The (11-20) surface plane of GaAlAsBi in R3m (8.6 Å thick layer) was studied in GGA-PBE, where its calculated Eg equals 0.6 eV. SiGe3O8 in Immm was studied in GGA-PBE, where its calculated Eg equals 2.4 eV. Ti3Cr2N5 in C2/m was studied in WC, where its calculated Eg equals 0.0 eV. Within HSE, a sheet of BiSbSe3 in R3m (2 layers) is found to have a calculated Eg of 0.7 eV. FeB-type HfSi in Pnma was studied in SCAN, where its calculated Eg equals 0.0 eV. Experiment gives bulk MgSiN2 (wurtzite-type superstructure, orthorhombic, Pna21) a band gap of 5.6 eV (powder, X-ray absorption and emission spectroscopy). The (11-20) surface plane of MgSiN2 in R3m (9.2 Å thick layer) was studied in HSE06@PBE, where its calculated Eg equals 2.9 eV. Experiment gives bulk Ta2O5 (phase not stated) a band gap of 4.2 eV (300 K). Within GGA-PBEsol, the (010) surface plane of Ta2O5 in Pmmn (13.0 Å thick layer) is found to have a calculated Eg of 0.9 eV. Bi2Sb2S3Te3 in Cm was studied in HSE06@PBE, where its calculated Eg equals 0.4 eV. Within HSE06@PBE, CdCO3 in Pnma is found to have a calculated Eg of 4.6 eV. Sn3GeSi8 in C2 was studied in HSE06@PBE, where its calculated Eg equals 0.8 eV. Within PBE0@PBE, the (11-20) surface plane of Ga2AlPAs2 in P3m1 (8.0 Å thick layer) is found to have a calculated Eg of 2.5 eV. Measurements on bulk SnS (orthorhombic, Pnma) find a band gap of 1.08 eV (single crystal, 300 K, indirect, optical absorption). Within PBE0@PBE, the (010) surface of SnS in Pnma (8.0 Å film) is found to have a calculated Eg of 2.3 eV. In the lab, bulk GaAs (zincblende, F-43m) shows a band gap of 1.4 eV. The (110) surface of zinc-blende GaAs in F-43m (10.2 Å film) was studied in HSE06@PBE, where its calculated Eg equals 1.4 eV. The (100) surface plane of TaNbN2 in Imm2 (8.9 Å thick layer) was studied in WC, where its calculated Eg equals 0.0 eV. Within rev-vdW-DF2, BaNbS3 in P63/mmc is found to have a calculated Eg of 0.0 eV. Within HSE06@PBE, the (010) surface plane of In2GaAl2As5 in Cm (4.1 Å thick layer) is found to have a calculated Eg of 2.3 eV. The (11-20) surface plane of Y2ScAlN4 in R3m (4.9 Å thick layer) was studied in GGA-PBE, where its calculated Eg equals 0.4 eV. In the lab, bulk MgSe (zinc blende, F-43m) shows a band gap of 4.05 eV (300 K). Within HSE06@PBE, the (11-20) surface plane of B4 MgSe (4.2 Å thick layer) is found to have a calculated Eg of 4.0 eV. The (11-20) surface of BaCd2CTe in P3m1 (8.8 Å film) was studied in HSE, where its calculated Eg equals 1.2 eV. Within HSEsol, the (010) surface plane of InAl2As3 in Imm2 (6.2 Å thick layer) is found to have a calculated Eg of 0.7 eV. Within HSE, TiSnP2N6 in Imm2 is found to have a calculated Eg of 2.1 eV. Within GGA-PBE, the (11-20) surface plane of SnGe2SeTe2 in P3m1 (6.4 Å thick layer) (remark: doubtful: the cell's symmetry or starting geometry may have kept it from a lower structure) is found to have a calculated Eg of 0.6 eV. Within PBE0@PBE, the (110) surface plane of MgCdSe2 in I-42d (12.7 Å thick layer) is found to have a calculated Eg of 3.5 eV. A free-standing 2D crystal of HfSn2Se6 in C2/m (1L) was studied in GGA-PBEsol, where its calculated Eg equals 0.3 eV.